Simulation summary

Calculations on B2 Cr1 Si1 Ta4 (I4/mcm) (non-spin-polarized) with PBE yield a mean atomic volume of 13.3 Å^3/atom.
With r2SCAN+U, we obtain for Fe1 O4 Si1 V1 (C2/c) a ΔE_f of -2.40 eV/atom.
With r²SCAN, we obtain for Na2O (P4/nmm) (no spin) a mean atomic volume of 13.6 Å^3/atom. In experiments on Na2O (Fm-3m), the volume is 14.25 Å³/atom (diffraction).
Calculations on Ge11 Mn6 O28 (P-1) with r2SCAN+U+rVV10 (remark: the magnetic order is undecided) yield a magnetic moment of 0.00 Bohr magnetons per atom.
With r²SCAN, we obtain for CeCo2B2C (I4/mmm) a bulk elastic modulus of 213 GPa.
Calculations on As4 Ni3 Rb2 (Fmmm) with r2SCAN+rVV10 yield a magnetic moment of 0.00 Bohr magnetons per atom.
With r²SCAN, we obtain for Cu3 Ga5 Rh8 (Pm-3m) a mean atomic volume of 13.2 Å^3/atom.
With r2SCAN+rVV10, we obtain for alpha-Na₂MgPb a magnetic moment of 0.00 Bohr magnetons per atom.
With r2SCAN+rVV10, we obtain for Ba1 Cl6 Te1 (P6₃/m) a magnetic moment of 0.00 Bohr magnetons per atom.
Calculations on caesium metaborate (Cmc2₁) with r2SCAN+rVV10 yield a shear modulus G of 13 GPa and an elastic modulus of 36 GPa.
With r2SCAN+rVV10, we obtain for Mn1 N1 P1 Th1 (P4/nmm) a bulk elastic modulus of 89 GPa.
Calculations on UTa3C2N2 (P-3m1) with r²SCAN yield a largest atomic magnetic moment of 1.81 Bohr magnetons, a net magnetization of 0.00 T, an unsigned degree of spin polarisation at E_F of 0.0 % and a magnetic energy difference ΔE = E_other − E_FM (lowest-energy other order) of -21 meV per magnetic atom.
With r2SCAN+U, we obtain for Na2 Ni3 O8 Ru1 (P-1) a largest atomic magnetic moment of 1.47 Bohr magnetons, a net magnetization of 0.00 T and a magnetic energy difference ΔE = E_other − E_FM (lowest-energy other order) of -7 meV per magnetic atom.
Calculations on Cu1 In5 Te8 (C2) with HSE06 yield a computed E_g of 0.97 eV. Experiment gives Cu1 In5 Te8 (alloy, I-42m) a band gap of 0.94 eV (UV-vis absorption).
With r2SCAN+rVV10, we obtain for Bi2Ge5As2Te11 (R3m) a ΔE_f of -0.07 eV/atom.
Calculations on orthorhombic magnesium germanium nitride with r²SCAN yield a ΔE_f of -0.73 eV/atom.
With r²SCAN, we obtain for Ag1 Bi2 Pr1 (P4/nmm) a volumetric mass density of 9.93 g/cm^3, a ΔE vs. competing phases of -10 meV per atom and a density of states at the Fermi level of 0.33 per eV per atom.
With r²SCAN, we obtain for As2 O1 Yb4 (I4/mmm) a mean atomic volume of 21.9 Å^3/atom.
With r²SCAN, we obtain for rubidium lead trichloride (Im-3) a mean atomic volume of 34.6 Å^3/atom.
With r²SCAN, we obtain for Mn6 N1 Zn2 (I4/mmm) a volumetric mass density of 6.49 g/cm^3, a cohesive energy of the solid of 3.21 eV/atom and a density of states at the Fermi level of 0.49 per eV per atom.
Calculations on H2 Mn1 Ni1 O4 (P2₁) with r2SCAN+U yield a volumetric mass density of 4.84 g/cm^3 and a ΔE vs. competing phases of 23 meV per atom.
With PBE, we obtain for V1 W1 Zr1 (P3m1) a shear modulus G of 39 GPa and an elastic modulus of 109 GPa.
With rev-vdW-DF2, we obtain for Br1 Mg1 Sb1 Se2 (C2/m) a volumetric mass density of 4.89 g/cm^3 and a ΔE vs. competing phases of 2 meV per atom.
With r²SCAN, we obtain for Fe3 Mg1 O8 V2 (C2/m) a ΔE_f of -2.21 eV/atom.